r²SCAN run on Pb3CdRu4O14 (lead cadmium ruthenium oxide) in C2, no. 5, (010) surface plane finished: γ_surf = 0.91 J m⁻²
r²SCAN run on HfC (hafnium carbide) in P63/mmc, no. 194 finished: crystal density = 12.26 g/cm3, energy relative to competing phases = 287 meV atom⁻¹, cohesive energy (E_coh) = 7.79 eV/atom, electronic density of states at the Fermi level N(E_F) = 0.16 per eV per atom; vs observed: HfC (NaCl type, Fm-3m): cohesive energy 8.505 eV per atom; HfC (face-centred cubic, Fm-3m): density 12.7 g/cm³ (theoretical density)
HSE run on Mg2ZnO3 (magnesium zinc oxide) in Pnma, no. 62 finished: calculated E_gap = 4.46 eV
DD-r2SCANH with spin-orbit coupling run on ZnGaBr3 (zinc gallium bromide) in P21/c, no. 14 finished: excess of the smallest direct bandgap over the fundamental bandgap at the DD-r2SCANH level = 0.00 eV
DD-r2SCANH with spin-orbit coupling run on monoclinic WO3 in P21/c finished: excess of the smallest direct bandgap over the fundamental bandgap at the DD-r2SCANH level = 0.00 eV
r²SCAN run on Cu2HgLi2S8SiSnZn(010) in P2, no. 3 (remark: may be polar) finished: γ_surf = 0.84 J m⁻²
r2SCAN+rVV10 run on KInTe2 (potassium indium telluride) in I4/mcm, no. 140 finished: cell volume per atom = 33.9 A^3/atom; vs observed: volume 33.78 Å³/atom (296 K, diffraction)
r2SCANh run on B36Cd2Hf6Hg4Sc15 in C2/m, no. 12 finished: cell volume per atom = 11.6 A^3/atom
r²SCAN run on C10InN20Zn9 in P1, no. 1 finished: K_0 = 63 GPa
r²SCAN run on Ba2Ti4O7N in I4/mmm finished: net magnetic moment μ = 0.00 μB/atom
HSE run on Lu3O24SiV7W in P1, no. 1 finished: calculated minimum direct energy gap = 2.61 eV, crystal density = 5.98 g/cm3, energy relative to competing phases = 103 meV atom⁻¹
r²SCAN run on PaNiAs (protactinium nickel arsenide) in P-6m2, no. 187, (10-11) surface plane (remark: on the Ni side of (10−11), nearest to Ni) finished: E_ads(dissociated H2, adjacent fragments, r2SCAN) = -2.02 eV
r²SCAN run on WSi2N4 in P63/mmc, neutral N vacancy, N-rich finished: formation energy = 4.88 eV
G0W0 with spin-orbit coupling run on I2Mg3Te2 in R-3m, no. 166 finished: calculated E_gap = 2.43 eV
HSE run on Sr2Bi3O6 (strontium bismuth oxide) in Amm2, no. 38 finished: calculated minimum direct energy gap = 1.87 eV, bandgap calculated with spin–orbit coupling (SOC) = 1.77 eV, crystal density = 7.25 g/cm3, energy relative to competing phases = 24 meV atom⁻¹
r2SCAN+U run on H2O6TiV2 in Pnma, no. 62 finished: K_0 = 112 GPa
r2SCAN+rVV10 run on Cl4K3LiMg4Te4 in P-43m, no. 215 finished: net magnetic moment μ = 0.00 μB/atom
r2SCAN+rVV10 run on GaAlSb2 (gallium aluminum antimonide) in P-4m2, no. 115 finished: net magnetic moment μ = 0.00 μB/atom
r²SCAN run on ZnBeS2 (zinc beryllium sulfide) in Pmn21, no. 31 finished: cell volume per atom = 16.9 A^3/atom
r2SCAN+rVV10 run on SrBe2P2 (strontium beryllium phosphide) in P-3m1, no. 164 finished: modulus of rigidity = 60 GPa, E = 143 GPa
r²SCAN run on PbGaF5 (lead gallium fluoride) in P212121, no. 19 finished: E_f = -2.78 eV/atom
DD-r2SCANH run on rock-salt MgS in Fm-3m finished: calculated E_gap = 4.73 eV
r²SCAN run on NiTi7O16 (nickel titanium oxide) in P-4m2, no. 115 finished: crystal density = 4.00 g/cm3, cohesive energy (E_coh) = 6.43 eV/atom, electronic density of states at the Fermi level N(E_F) = 0.014 per eV per atom
r²SCAN run on AgCd2InSe4 (silver cadmium indium selenide) in I-42m, no. 121 finished: cell volume per atom = 28.5 A^3/atom